Calculated properties

We ran DFT (r2SCAN) on tetragonal YPt4In6 (I-42m, #121) and found that its V_zz at the Pt nucleus is 11.1 ×10²¹ V/m² and its EFG asymmetry (Pt) is 0.61.

We ran r2SCAN+SOC on Ti2Fe2CoPtAl2 (P-4m2) and found that its MAE density is 0.0030 MJ/m³ and its magnetocrystalline anisotropy energy is 0.0006 meV per magnetic atom.

We ran DFT (r2SCAN) on orthorhombic BaLu2O4 (Pnma, #62) and found that its Fröhlich polaron coupling constant for holes is 4.49 and its hole polaron stabilization energy is 306 meV.

When 197Au Mössbauer spectroscopy of orthorhombic NaLa4AuO8 (Cmmm, #65) is calculated with DFT (r2SCAN), the Au quadrupole splitting is 2.96 mm/s, the V_zz at the Au nucleus is 27.9 ×10²¹ V/m² and the EFG asymmetry (Au) is 0.01.

When SrBiTeO6 (P-31c) is calculated with DFT (r2SCAN), the mean atomic volume is 15.7 Å^3/atom.

We ran hybrid DFT (HSE06) on La vacancy in La2MgNiO6 (R-3) (remark: further charges may be stable) and found that its (+/-) level relative to the valence band maximum is 0.68 eV, its (+/-) level's depth below the conduction band minimum is 1.99 eV, its (-/2-) level relative to the valence band maximum is 0.93 eV and its (-/2-) level's depth below the conduction band minimum is 1.74 eV.

When monoclinic PdSeO3 (P21/m, #11) is calculated with r2SCAN+rVV10 and r2SCAN, the polaronic electron mass is 3.4 mₑ.

When tetragonal CoPd8 (I4/mmm, #139) is calculated with r2SCAN+SOC, the MAE density is 0.25 MJ/m³, the magnetocrystalline anisotropy energy is 0.21 meV per magnetic atom, the anisotropy field B_a is 1.5 T, the magnetic hardness parameter is 1.32 and the theoretical maximum energy product is 37 kJ/m³.

We ran DFT (r2SCAN) on tetragonal La3Si6N11 (P4bm, #100) (remark: signs depend on the cell's orientation) and found that its second-harmonic generation coefficient d33 is -1.81 pm/V.

As measured, CaIrO3 (Cmcm) has a saturation moment per atom of 0.008 μB (polycrystal, 5 K, SQUID magnetometry). We ran DFT (r2SCAN) on orthorhombic perovskite CaIrO3 and found that its magnetization M is 0.20 μB/atom.

We ran DFT (r2SCAN) on orthorhombic MnAu2Zn8 (Immm, #71) and found that its absolute value of eQV_zz/h at the gold nucleus is 175 MHz and its highest-frequency Au NQR line is 87.8 MHz.

We ran r2SCAN with HSE06 band edges on a calcium-on-aluminum antisite (Ca_Al) in tetragonal Ca3Al2O6 (I4/mmm, #139) (at the defect's most favorable μ limit) and found that its formation energy (E_F = E_g/2) is 1.44 eV.

We ran DFT (r2SCAN) on 197Au Mössbauer spectroscopy of rhombohedral Mg4Rh2PdAu (R-3m, #166) and found that its Au quadrupole splitting is 0.11 mm/s, its V_zz at the Au nucleus is 1.03 ×10²¹ V/m² and its EFG asymmetry (Au) is 0.00.

When monoclinic K2ErBiTe4 (P2/m, #10) is calculated with r2SCAN+rVV10 (remark: 4f levels left out), the theoretical band gap with SOC is 1.22 eV and the theoretical SOC-corrected minimum direct gap is 1.28 eV.

We ran r2SCAN with HSE06's shift on melt-quenched amorphous Ge26As19Sn5Te50 (remark: a learned potential made the glass; this method failed a lab check: Tauc gap, between like materials) and found that its theoretical optical band gap (Tauc) is 0.547 eV.

When CB electrons in rhombohedral Sn3As2Te2S4 (R-3m, #166) is calculated with HSE06+SOC, the peak relaxation-time-normalized power factor at 300 K with S at least 100 μV K⁻¹ in absolute value is 1.8 ×10¹⁰ W/(m K² s) and the peak relaxation-time-normalized power factor at 600 K with S at least 100 μV K⁻¹ in absolute value is 28 ×10¹⁰ W/(m K² s).

We ran DFT (r2SCAN) on triclinic ZnInGaSe2S2 (P1, #1) and found that its m_pol (holes) is 1.2 mₑ.

We ran DFT (r2SCAN) on orthorhombic CaCuPuS3 (Cmcm, #63) and found that its average QTAIM charge of Ca is 1.55 e, its average QTAIM charge of Cu is 0.39 e, its average QTAIM charge of Pu is 1.76 e and its average QTAIM charge of S is -1.24 e.

We ran r2SCAN shifted to the HSE06 gap on monoclinic Rb5UO6 (C2/m, #12) and found that its theoretical E_onset − E_g is 0.01 eV, its energy at which direct absorption first reaches 10 per micrometre is 1.27 eV, its absorption coefficient at 589 nm from direct transitions is 0.017 per μm and its maximum theoretical PV efficiency for a 0.5-micrometer-thick absorber (direct absorption only) is 20.2 %.

When GdTaO4 (P2/c) is calculated with r2SCAN+SOC, the MAE density is 0.032 MJ/m³ and the magnetocrystalline anisotropy energy is 0.015 meV per magnetic atom.

When triclinic NiSnOS (P-1, #2) is calculated with DFT (r2SCAN), the number of electrons in occupied 2p states per O atom is 5.0, the centroid of the occupied O 2p PDOS (E_VBM = 0) is -3.93 eV, the number of electrons in occupied 3p states per S atom is 4.8 and the centroid of the occupied S 3p PDOS (E_VBM = 0) is -3.52 eV.

We ran DD-RSH-CAM on a vacancy on the tellurium sublattice (V_Te) in rhombohedral PbSnTe2 (R-3m, #166) (remark: further charges may be stable) and found that its (2+/0) level relative to the valence band maximum is 0.28 eV and its (2+/0) level's depth below the conduction band minimum is 0.15 eV.

We ran r2SCAN with HSE06 band edges on a tantalum-on-lithium antisite (Ta_Li) in monoclinic Li5TaO5 (C2/m, #12) (on the 4i (0.29, 0, 0.15) site) (remark: further charges may be stable) and found that its (2+/0) level relative to the valence band maximum is 4.27 eV and its (2+/0) level's depth below the conduction band minimum is 1.10 eV.

We ran DFT (r2SCAN) on the 193Ir Mössbauer spectrum of SrMg3Ir2 (P6/mmm) and found that its Ir quadrupole splitting is -2.56 mm/s, its V_zz at the Ir nucleus is -16.0 ×10²¹ V/m² and its EFG asymmetry (Ir) is 0.50.